DFT results

Crystal  Symmetry  System  lab value  Functional  Result
rock-salt PbSe  Fm-3m  P = 1.5 GPa  PbSe (Fm-3m) at ambient pressure: volume = 28.71 Å³/atom (diffraction)  PBEsol  atomic volume 28 Å³ per atom
CdSnGe2O7  C2  uniaxial [100] strain of +2%, laterally clamped  -  LAK  directionally averaged hole effective mass (harmonic mean) 2.538 m0